{"compound": "MoHf₂Sb", "space_group": "P4/mmm, no. 123", "method": "TPSS", "formation energy [eV per atom]": -0.33}
{"compound": "HfZr5Rh4Cu2", "space_group": "I4mm", "system": "+4.5% biaxial strain in the (110) plane", "method": "HISS", "computed band gap [eV]": 0.00}
{"compound": "IrMgSb", "space_group": "F4̄3m, no. 216", "method": "PET-OMat-S (machine-learned potential)", "longitudinal speed of sound in a polycrystal [km/s]": 4.344, "transverse speed of sound in a polycrystal [km/s]": 2.254, "elastic Debye temperature [K]": 274.7}
{"compound": "WHfSe₂Te₂", "space_group": "P6̄m2, no. 187", "method": "r2SCAN+rVV10", "bulk modulus [GPa]": 35}
{"compound": "GaHgI₄", "space_group": "P1̄, no. 2", "method": "r2SCAN+D3(BJ)", "volume [Å³ per atom]": 39.1}
{"compound": "AlGa₂P₂As", "space_group": "I4̄m2, no. 119", "method": "optB88-vdW", "volume [Å³ per atom]": 21.7}
{"compound": "Sc2GeS", "space_group": "R-3m", "method": "r²SCAN", "volume [Å³ per atom]": 19.5}
{"compound": "TiSi₃O₈", "space_group": "C2/m, no. 12", "method": "PET-OMAD-S (machine-learned potential)", "volume [Å³ per atom]": 8.5}
{"compound": "Al2GaN3", "space_group": "P-3m1", "method": "LDA", "volume [Å³ per atom]": 8.5}
{"compound": "Zn₂HgCdS₄", "space_group": "P4̄2m, no. 111", "method": "vdW-DF-cx", "volume [Å³ per atom]": 22.6}
{"compound": "IrCaGe₃", "space_group": "I4mm, no. 107", "method": "r²SCAN", "density of states within about 0.2 eV of the Fermi level [states/eV per atom]": 0.331, "Drude plasma energy (mean over directions) [eV]": 4.196, "Drude plasma energy (in the basal plane) [eV]": 3.789, "Drude plasma energy (along c) [eV]": 4.909, "resistivity times mean free path, ρλ (mean over directions) [10⁻¹⁶ Ω m²]": 19.05, "resistivity times mean free path, ρλ (in the basal plane) [10⁻¹⁶ Ω m²]": 23.99}
{"compound": "ordered Cd₀.₂₅Zn₀.₇₅Se", "space_group": "Amm2, no. 38", "method": "r²SCAN", "computed band gap [eV]": 1.61, "experiment": "Cd0.25Zn0.75Se (alloy, F-43m): band gap = 2.46 eV (film, 15 K, photoluminescence)"}
{"compound": "Ni₄LuGe", "space_group": "F4̄3m, no. 216", "method": "PBEsol", "formation energy [eV per atom]": -0.38}
{"compound": "In₂CuAsSe₂", "space_group": "I4̄m2, no. 119", "system": "(001) in-plane biaxial strain of -1.5%", "method": "MACE-MPA-0 (machine-learned potential)", "remark": "without LO-TO splitting", "highest zone-center phonon [cm⁻¹]": 217}
{"compound": "Al₂AgLiS₄", "space_group": "I4̄, no. 82", "method": "r2SCAN+D3(BJ)", "static dielectric constant": 6.9}
{"compound": "GeBi₂Te₄", "space_group": "R3̄m, no. 166", "system": "-3.6% uniaxial deformation along [11̄00]", "method": "LDA", "computed band gap [eV]": 0.17, "experiment": "unstrained GeBi2Te4 (R-3m): band gap = 0.23 eV"}
{"compound": "Sn₂Ir₂Zn", "space_group": "P3̄m1, no. 164", "method": "HSE06", "remark": "without LO-TO splitting", "highest zone-center phonon [cm⁻¹]": 198}
{"compound": "MoAs2", "space_group": "C2/m", "system": "+4.5% uniaxial strain along [001]", "method": "HSE06", "computed band gap [eV]": 0.00, "experiment": "unstrained MoAs2 (C2/m): band gap = 0 eV (a metal, no gap)"}
{"compound": "CSi₉", "space_group": "Imm2, no. 44", "method": "r²SCAN", "bulk modulus [GPa]": 107}
{"compound": "tin monophosphide", "space_group": "R3m, no. 160", "method": "HSE06+D3(BJ)", "remark": "doubtful", "computed smallest direct gap [eV]": 0.606}
{"compound": "ZrHfCN", "space_group": "Pmn2₁, no. 31", "method": "PBEsol", "remark": "without LO-TO splitting", "highest zone-center phonon [cm⁻¹]": 606}
{"compound": "InNaCs₂I₄", "space_group": "P2/m, no. 10", "system": "(001) in-plane biaxial strain of +1%", "method": "r²SCAN", "volume [Å³ per atom]": 48.3}
{"compound": "VSn2Se6", "space_group": "R-3", "method": "r2SCAN+D3(BJ)", "remark": "not the ground state; doubtful", "formation energy [eV per atom]": -0.49}
{"compound": "Fe₂SrBaN₆", "space_group": "Fm3̄m, no. 225", "method": "HSE06", "density of states within about 0.2 eV of the Fermi level [states/eV per atom]": 0.234, "spin polarisation near the Fermi level [%]": -48.40, "largest spin moment on one atom [μB]": 2.541}
{"compound": "In₃RhSc₃Si₂", "space_group": "P6̄2m, no. 189", "method": "PET-OMAD-S (machine-learned potential)", "elastic constant C44 [GPa]": 64.27, "Poisson's ratio (Hill average)": 0.285, "longitudinal speed of sound in a polycrystal [km/s]": 5.156, "transverse speed of sound in a polycrystal [km/s]": 2.828, "elastic Debye temperature [K]": 352.1}
{"compound": "Cs4ZnP2", "space_group": "R-3m", "system": "+1.6% biaxial strain in the (0001) plane", "method": "PBEsol", "remark": "without LO-TO splitting", "highest zone-center phonon [cm⁻¹]": 409}
{"compound": "BiIn₂Ni₃", "space_group": "P6̄m2, no. 187", "method": "HSE06", "computed band gap [eV]": 0.00}
{"compound": "Co₂CaSiGe", "space_group": "I4mm, no. 107", "method": "SevenNet-l3i5 (machine-learned potential)", "elastic constant C44 [GPa]": 51.51, "Poisson's ratio (Hill average)": 0.298, "longitudinal speed of sound in a polycrystal [km/s]": 5.448, "transverse speed of sound in a polycrystal [km/s]": 2.922, "elastic Debye temperature [K]": 388.6}
{"compound": "AlAgZr", "space_group": "P6̄m2, no. 187", "method": "r2SCAN-L", "volume [Å³ per atom]": 18.7}
{"compound": "Ge₄F₄I₃Br", "space_group": "Cm, no. 8", "method": "LDA", "remark": "doubtful: it includes the strain energy of another functional's geometry", "formation energy [eV per atom]": -1.41}
{"compound": "PtMoW₂", "space_group": "Pmmm, no. 47", "method": "OFR2", "volume [Å³ per atom]": 15.5}
{"compound": "PbSr₄Te₃Se₂", "space_group": "Cm, no. 8", "method": "MACE-MPA-0 (machine-learned potential)", "volume [Å³ per atom]": 34.8}